Calculated properties

- cubic Pt$_3$Ta (Pm$\bar{3}$m), +2% biaxial strain in the (110) plane: SevenNet-0 (machine-learned potential) cell volume per atom 16.3 Å³/atom; vs experimental value: unstrained Pt3Ta (Pmmn): volume = 15.39 Å³/atom (diffraction)
- orthorhombic Bi$_2$ZrSb (Cmc2$_1$): DFT-HSE06 cell volume per atom 26.5 Å³/atom
- tetragonal ZnPb$_2$Ge$_2$O$_7$ (P$\bar{4}$2$_1$m), at 9 GPa: SevenNet-0 (machine-learned potential) cell volume per atom 14.2 Å³/atom
- orthorhombic ordered CdSe$_{0.25}$Te$_{0.25}$S$_{0.5}$ (Amm2), -0.8% biaxial strain in the (100) plane: DFT-PBEsol cell volume per atom 27.4 Å³/atom
- tetragonal RuTi$_3$ (P4/mmm): DFT-PBEsol cell volume per atom 15.3 Å³/atom
- Ta4ReWMnV (Pmm2): DFT-r2SCAN cell volume per atom 15.7 Å³/atom
- monoclinic Na$_5$HF$_4$ (C2/m), +0.5% biaxial strain in the (010) plane: DFT-r2SCAN cell volume per atom 12.3 Å³/atom
- trigonal In$_2$Au$_3$ (P$\bar{3}$m1), -0.8% biaxial strain in the (10-10) plane: DFT-r2SCAN cell volume per atom 21.2 Å³/atom
- tetragonal La$_4$Si$_2$O (I4/mmm): DFT-r2SCAN cell volume per atom 26.9 Å³/atom
- trigonal Hg$_5$MgS$_2$Te$_4$ (P3m1), +1.2% biaxial strain in the (0001) plane: PET-MAD-S 1.6+D3(BJ) (machine-learned potential) cell volume per atom 31.8 Å³/atom
- orthorhombic Ag$_2$GeSTe$_2$ (Cmc2$_1$), +0.8% uniaxial strain along [100]: PET-OMAD-S+D3(BJ) (machine-learned potential) cell volume per atom 25.7 Å³/atom
- triclinic SnPbTe$_2$ (P1): rev-vdW-DF2 cell volume per atom 32.9 Å³/atom